DFT results

## MgSc2O4 in Fd-3m
PBEsol results
volume per atom: 12 Å³/atom

## MoGeSi in I4mm
PBE results
near-Fermi-level density of states (DOS, window half-width ≈ 0.2 eV): 0.137 states/eV per atom

## GeSi3 in R3m, +1% biaxial strain in the (0001) plane
GFN1-xTB (tight binding) results
volume per atom: 23 Å³/atom

## SrPbHfTiO6 in I-4
PBE results
volume per atom: 13 Å³/atom

## L12 MnPt3, at 1.5 GPa
LDA results
theoretical bandgap energy: 0.0 eV

## Sr2GaNbO6 in P4/mmm
AM05 results
remark: doubtful: it includes the strain energy of another functional's geometry
formation energy: -2.9 eV per atom

## Cd2Hg2ZnSe5 in Imm2
PBEsol results
formation energy: -0.4 eV per atom

## AsSe in Fm-3m
PBE results
volume per atom: 22 Å³/atom
lab value: AsSe (P21/c): volume = 26.63 Å³/atom (diffraction)

## LiCuBr2 in P4/mmm
SevenNet-l3i5 (machine-learned potential) results
formation energy: -0.9 eV per atom

## lanthanum yttrium oxide in P-3m1, -1.5% biaxial strain in the (0001) plane
PET-OMat-S (machine-learned potential) results
volume per atom: 15 Å³/atom

## LaHg2 in P6/mmm
LDA results
near-Fermi-level density of states (DOS, window half-width ≈ 0.2 eV): 0.661 states/eV per atom
average v_F: 5.608 10⁵ m/s

## rock-salt lithium fluoride
HSE06@PBE results
theoretical bandgap energy: 11.4 eV
lab value: band gap = 13.6 eV (NaCl structure)

## NbIn7 in Im-3m
PBE results
volume per atom: 24 Å³/atom

## GeSiO4 in Cmmm, +2.4% uniaxial strain along [001], other dimensions held
PBEsol results
E_strained − E_unstrained: 8.595 meV per atom
tension-positive uniaxial stress: 13.54 GPa

## Hg2SSe in P3m1
PET-OMAD-S (machine-learned potential) results
formation energy: -0.2 eV per atom

## NbMo3Si3Ge in Pm
PET-OMat-S (machine-learned potential) results
G_Hill: 75.48 GPa
modulus of elasticity (Hill average): 199.1 GPa

## ScGaN2 in R-3m, +0.5% biaxial strain in the (10-10) plane
r2SCAN results
volume per atom: 11 Å³/atom

## MnS in R-3m
r2SCAN results
largest atomic spin magnetic moment: 4.304 μB
lab value: MnS (α, Fm-3m): ordered moment = 5 μB (for Mn, low temperature, neutron diffraction)

## RhNiAl2 in P4/mmm, -1.2% uniaxial strain along [001]
PW91 results
near-Fermi-level density of states (DOS, window half-width ≈ 0.2 eV): 0.450 states/eV per atom
average v_F: 4.348 10⁵ m/s
E_strained − E_unstrained: 0.811 meV per atom
tension-positive uniaxial stress: -1.024 GPa

## Cu7Al2Ga2 in P-6m2
PBEsol results
near-Fermi-level density of states (DOS, window half-width ≈ 0.4 eV): 0.218 states/eV per atom

## beta-gallium(III) nitride
LDA results
volume per atom: 11 Å³/atom
lab value: GaN (P63mc): volume = 11.52 Å³/atom (diffraction)

## gallium(II) sulfide in R-3m
LDA results
remark: doubtful: it includes the strain energy of another functional's geometry
total energy with respect to the P63/mmc structure: 6.44 meV per atom

## anatase (titania), +4.5% shear strain between [110] and [001]
HSE06 results
theoretical bandgap energy: 3.6 eV
lab value: unstrained TiO2 (anatase, I41/amd): band gap = 3.23 eV

## TaVS5 in I4mm, at 1 GPa
PBEsol results
volume per atom: 30 Å³/atom